DFT results

## gadolinium arsenate (I4_1/amd)
PBEsol+U+SOC results
net magnetic moment: 1.16 μB per atom

## Mg2ZnO3 (P4/nmm), [100] axis strained uniaxially by +3%
DFT-r2SCAN results
mean lattice thermal conductivity at 300 K: 12.01 W/(m K)
lattice thermal conductivity across the c axis at 300 K: 13.39 W/(m K)
lattice thermal conductivity along the c axis at 300 K: 9.245 W/(m K)
mean lattice thermal conductivity at 300 K with a single isotope of each element: 12.26 W/(m K)

## CdZn3S3Se (R3m), [0001]–[11-20] shear strain: +4.5%
Stillinger-Weber (force field) results
lowest optical phonon at the zone centre (negative if imaginary): 60.41 cm⁻¹

## SrAg2Ga2 (I4/mmm)
DFT-r2SCAN results
density of states within about 0.2 eV of the Fermi level: 0.443 states/eV per atom

## L12 Ni3Sn (Pm-3m)
HISS results
volume: 12.3 Å³ per atom
measured: volume 13.03 Å³/atom (diffraction)

## silver tetrachloroaluminate (I-4)
SG4 results
elastic constant C33: 6.75 GPa
elastic constant C44: 3.18 GPa
Poisson's ratio (Hill average): 0.210
longitudinal speed of sound in a polycrystal: 1.565 km/s
transverse speed of sound in a polycrystal: 0.948 km/s
elastic Debye temperature: 99.16 K

## SnPbSeTe (P4/nmm)
DFT (LDA) results
highest zone-centre vibration of the computed cell: 119.9 cm⁻¹

## ordered HfS1.5Se0.5 (Pm), (100) biaxial strain, ε = -2.25%
r2SCAN+D3(BJ) results
remark: without LO-TO splitting
highest zone-center phonon frequency: 337 cm⁻¹

## Ba2Ca2InGa3Al4 (I4mm)
DFT-PBEsol results
density: 4.289 g/cm³
mean distance to the nearest neighbour: 2.894 Å
lattice constant a: 6.218 Å
lattice constant c: 15.76 Å
mean distance from the Ca site to its 8 nearest neighbours: 3.221 Å

## tin monoxide (Pmn2_1), [100]–[010] shear strain: +1.5%
GLLB-SC results
calculated smallest direct gap: 3.110 eV
measured: unstrained SnO (P4/nmm): smallest direct gap 2.5 eV

## Ba3BeN2O (P4/mmm)
DFT-HSE06 results
remark: doubtful
mean electron effective mass: 0.50 electron masses

## In2Al2NP3 (Pmm2), [010] axis strained uniaxially by +3%
DFT-r2SCAN results
lowest optical phonon at the zone centre (negative if imaginary): 73.39 cm⁻¹